* Cd₂S₃Zn in P3m1, #156, cell parameters taken from Cd₂ZnSe₃: MACE-MPA-0 (machine-learned potential) bulk modulus 26 GPa
* O₃W in Pbcm, #57: DFT (r2SCAN) (remark: doubtful: it includes the strain energy of another functional's geometry) formation energy -2.27 eV/atom [measured: O3W (P21/c): formation enthalpy -201.45 kcal/mol, or -2.1839 eV/atom (298 K, yellow form)]
* zinc-blende CdS in F-43m, at 4 GPa: Stillinger-Weber (force field) volume 23.4 Å³/atom [measured: CdS (F-43m) at ambient pressure: volume 24.81 Å³/atom (diffraction)]
* Cd₂SSe in R3m, #160, under biaxial strain of -3% in the (0001) plane, other dimensions fixed: DFT-PBEsol lowest optical phonon at the zone centre (negative if imaginary) 27.33 cm⁻¹
* As₂Mg₃O₂Sr₂ in I4/mmm, #139: DFT-PBEsol density 4.298 g/cm³, mean distance to the nearest neighbour 2.450 Å, lattice constant a 4.166 Å, lattice constant c 19.15 Å, mean distance from the Sr site to its 4 nearest neighbours 2.608 Å
* Pt₂Zn₃ in P6₃/mmc, #194, cell parameters taken from Pt₂Sn₃: DFT (r2SCAN) density of states within about 0.2 eV of the Fermi level 0.373 states/eV per atom
* D022 Al₃Nb, under +2.25% shear between [110] and [001]: PET-OMat-S (machine-learned potential) energy relative to the unstrained cell 2.508 meV/atom, shear stress 2.211 GPa
* AlIn₃O₆ in R3, #146: AM05 calculated band gap 1.72 eV
* AuIrSn₂Zr₂ in R3m, #160: DFT-PBE (remark: doubtful: it includes the strain energy of another functional's geometry) formation energy -0.69 eV/atom
* IrNi₃Si₈ in P4/mmm, #123: MACE-MPA-0 (machine-learned potential) lowest optical phonon at the zone centre (negative if imaginary) 71.31 cm⁻¹
* Au₂GaSbSn₂ in P-4m2, #115: MACE-MPA-0 (machine-learned potential) (remark: without LO-TO splitting) highest zone-center phonon 137 cm-1
* Fe₂MnNi₂Pt₃ in Cmmm, #65: DFT-PBEsol volume 12.8 Å³/atom
* Sb3Te4 in P63/m: MACE-MPA-0 (machine-learned potential) volume 34.7 Å³/atom
* B₂CoFe in I-4m2, #119, +2% strain applied along the [100] axis: DFT (LDA) magnetic moment 0.37 μB/atom
* MgO₄Zn₃ in Pm, #6, biaxially strained by +1.5% in the (010) plane: PBE0@PBE calculated smallest direct gap 3.589 eV [measured: MgO4Zn3 (alloy, P63mc): band gap 3.83 eV (film, optical absorption)]
* ScBN2 in Cm: PBE+D3(BJ) density 3.457 g/cm³, mean distance to the nearest neighbour 1.703 Å, lattice constant a 13.25 Å, lattice constant b 2.672 Å, lattice constant c 7.065 Å, β of the conventional cell 105.2 °
* CdCl2-type Cl₂Ni, biaxially strained by -3% in the (0001) plane: PET-OMat-S+D3(BJ) (machine-learned potential) energy relative to the unstrained cell 13.07 meV/atom, mean in-plane stress, positive in tension -3.778 GPa
* PbSiAs2 in R3m, +1.5% biaxial strain in the (0001) plane: hybrid DFT (HSE06) (remark: doubtful: the step to a band edge, which was taken from another method's bands, may not hold here) calculated band gap 0.31 eV
* Ge₂O₈SiW in Cmm2, #35: PET-MAD-S 1.6 (machine-learned potential) shear modulus (Hill average) 134.8 GPa, Young's modulus (Hill average) 338.6 GPa
* L12 Al₃Y in Pm-3m, #221: DFT-PBEsol bulk modulus 81 GPa
* TaTiSi4 in F222: DFT-PBEsol density of states within about 0.2 eV of the Fermi level 0.256 states/eV per atom
* GeO₄Si in C2, #5, at p = 3 GPa: DFT-PBE calculated band gap 4.38 eV
* MoSSe₃V in P3m1, #156, biaxially strained by +1% in the (0001) plane: r2SCAN+rVV10 magnetic moment 0.16 μB/atom
* TaW in Cmmm, #65, cell parameters taken from HfW: DFT (LDA) density of states within about 0.2 eV of the Fermi level 0.760 states/eV per atom, mean Fermi velocity 6.318 10⁵ m/s
* Te3Cl2 in P21/c: GLLB-SC (remark: doubtful) electron effective mass 1.25 m_e
* HgMg₃S₃Te in Cm, #8: DFT-PBEsol electron effective mass 0.17 m_e
* Al₅As₆In in Cm, #8, cell parameters taken from InGa₅As₆: WC calculated band gap 1.41 eV
* BeCrS₇Sm₃ in P6₃, #173: DFT-PBE formation energy -1.89 eV/atom
* S₂Se₂SiSn, freestanding sheet: DFT-PBEsol (remark: doubtful) work function 5.63 eV
* wurtzite MgTe: DFT-PBE formation energy -0.88 eV/atom [measured: formation enthalpy -208 kJ/mol (wurtzite (B4), 298 K)]
* Al₃AsIn₅P₇ in Cm, #8, biaxially strained by +1.5% in the (001) plane: PET-OMAD-S (machine-learned potential) energy relative to the unstrained cell 3.137 meV/atom, mean in-plane stress, positive in tension 1.357 GPa
* PtAu in P-6m2: EAM (force field) (remark: doubtful: it relaxed to a cell whose proportions differ from the given one's by over 8%) elastic Debye temperature 189.9 K